Calculated properties

Formula	Space group	System	Functional	Remark	Result	observed
TiSnP2I2	Pm	-	MACE-MPA-0 (machine-learned potential)	doubtful: it includes the strain energy of another functional's geometry	ΔE_f -0.30 eV/atom	-
delafossite CuAlO2	R-3m	under biaxial strain of +1.6% in the (0001) plane	DFT (PBEsol)	-	static dielectric constant κ 9.5	unstrained CuAlO2 (R-3m): static permittivity 5.5 (single crystal, along c, polarized infrared reflectance)
Pd2Pt2GeSi3	Pm	on the lattice of Ni2Pt2GeSi3	DFT (PBE)	-	calculated energy gap 0.00 eV	-
ordered PbS0.5Se0.5	-	two-dimensional structure	DFT (PBE)	doubtful	conduction band minimum below the vacuum level 2.98 eV	-